DFT results

With DFT-r2SCAN, we obtain for monoclinic Na3Cd2TaO6 (sodium cadmium tantalum oxide) (C2/m) a volume of 12.5 Å³ per atom.
Calculations on tetragonal HgBr2 (mercury bromide) (P42/nmc) with HSE06+D3 yield a net moment of 0.00 μB per atom.
With r2SCAN+rVV10, we obtain for CsCrBr3 (C2/c) a density of 4.51 g/cm³, an energy above competing phases of -12 meV/atom and a cohesive energy of 3.27 eV/atom.
Calculations on KGa2 (Imma) with DFT-PBE yield an energy of formation of -0.10 eV per atom.
Calculations on rhombohedral AcBO3 (R3m) with DFT-r2SCAN (remark: without LO-TO splitting) yield a top optical phonon of 1266 cm⁻¹.
Calculations on Sc2HfNi2Ge3 (Cmcm) with DFT-r2SCAN yield an energy of formation of -0.80 eV per atom.
Calculations on ScF3 (P-3c1) with DFT-r2SCAN yield a shear modulus of 48 GPa and a Young's modulus of 131 GPa.
Calculations on orthorhombic LaCoC2 (lanthanum cobalt carbide) (Amm2) with PBEsol with the coupling to phonons yield a Sommerfeld coefficient γ of 4.34 mJ/(mol K²).
With phonons alone in PBEsol, at 300 K, we obtain for NbMoN (P4/nmm) a mean free path of electrons at 300 K of 13.3 nm.
With rev-vdW-DF2, we obtain for triclinic BeHfF6 (beryllium hafnium fluoride) (P1) an energy above competing phases of 56 meV/atom.
With DFT-r2SCAN, we obtain for ThOS (P4/nmm) an electron mass in the lightest direction of 0.42 mₑ, an electron mass in the heaviest direction of 1.00 mₑ, a density-of-states mass of the electrons of 0.55 mₑ, an electrons' distance to the next band at their edge of 1.36 eV, an electrons' least distance to the next band, among the states near their edge of 1.25 eV and a hole mass in the lightest direction of 0.81 mₑ.
With evGW0, we obtain for orthorhombic K2O2 (potassium oxide) (Immm) a calculated band gap of 5.49 eV.
With DFT-r2SCAN, we obtain for CsBa2Ta3O10 (P4/mmm) an energy of formation of -3.17 eV per atom.
Calculations on orthorhombic LuB2C (Pbam) with r2SCAN+rVV10 yield a highest plasma frequency of any direction of 4.99 eV and a difference between the highest and the lowest plasma frequency of 1.57 eV.
With r2SCAN+D4, we obtain for ZnNbCl7 (P1) an energy of formation of -1.45 eV per atom.
Calculations on orthorhombic KVMoO6 (potassium vanadium molybdenum oxide) (Pnma) with r2SCAN+rVV10 yield an energy of formation of -2.37 eV per atom.
Calculations on 1T-Sc2CCl2 with r2SCAN+D4 yield a density of 3.16 g/cm³ and an energy above competing phases of -59 meV/atom.
Calculations on monoclinic Li3UO4 (lithium uranium oxide) (C2/m) with r2SCAN+U yield a density of 6.06 g/cm³ and an energy above competing phases of 57 meV/atom.
With DFT-r2SCAN, we obtain for orthorhombic SbSBr (Pnma) a least direct gap in r2SCAN, from whose bands the model starts of 2.14 eV. Experimentally, SbSBr (Pnma) has a band gap of 2.2 eV.
Calculations on LiAu2Br4 (P-42m) with DFT-r2SCAN yield a spin polarisation of the current, negative for the minority spin of 0.0 %, a lowest plasma frequency of any direction of 0.49 eV, a highest plasma frequency in r2SCAN of 3.45 eV, a resistivity times mean free path of 68.4 10⁻¹⁶ Ω m², a resistivity times mean free path, along the best axis of 24.9 10⁻¹⁶ Ω m² and a resistivity times mean free path, along the worst axis of 544.6 10⁻¹⁶ Ω m².
With DFT-HSE06, we obtain for orthorhombic SbOF (P212121) a calculated band gap of 4.83 eV.
Calculations on orthorhombic intermetallic LiBi (Pnma) with r2SCAN+rVV10 yield a volume of 24.0 Å³ per atom.
Calculations on hexagonal GaSeBr (P63mc) with r2SCAN with spin-orbit coupling yield an overall share of the conduction edge's spins on one axis in r2SCAN of 50 % and a valley splitting of the valence edge in r2SCAN of 0.000 meV.
With DFT-r2SCAN, we obtain for La2BiO4Cl (P4mm) a volume of 18.7 Å³ per atom.
With DFT-r2SCAN, we obtain for orthorhombic Sc3FeC4 (scandium iron carbide) (Immm) a largest atomic moment of 2.26 μB, a magnetisation of 0.06 T, a size of the spin polarisation at Fermi level of 4 % and a lead of parallel spins over the best other order of -42.5 meV per magnetic atom.
With DFT-r2SCAN, we obtain for LiCaCl3 (R3c) a net moment of 0.00 μB per atom.
Calculations on HfTiN2 (I41/amd) with DFT-PBEsol yield a logarithmic mean energy of the phonons that couple of 26.5 meV, a London penetration depth without defects of 36 nm, a coherence length without defects of 48 nm, a spread of the superconducting gap over the Fermi surface of 38 % and a product of λ and the phonons' mean square energy of 1075 meV².
With at 0 K, r2SCAN, we obtain for Na2TiTeO6 (R3) a largest clamped Pockels coefficient r of 4.86 pm/V, a largest clamped n³r of 38.7 pm/V and a clamped n³r over the permittivity along the field in the best direction of 3.26 pm/V.
Calculations on orthorhombic Zn3SeS2 (Cmc21) with DFT-HSE06 yield a calculated band gap of 2.72 eV.
Calculations on tetragonal intermetallic IrZn2 (P4/mmm) with linear response in PBEsol yield an electron-phonon coupling λ of 0.22.
With r2SCAN+D4, we obtain for cubic intermetallic TiIrBi (F-43m) a holes' least distance to the next band, among the states near their edge of 0.00 eV, a hole mass in the lightest direction of 0.89 mₑ, a hole mass in the heaviest direction of 0.89 mₑ and a holes' distance to the next band at their edge of 0.00 eV.
Calculations on orthorhombic BeICl (Ima2) with r2SCAN+rVV10 yield an energy above competing phases of 31 meV/atom.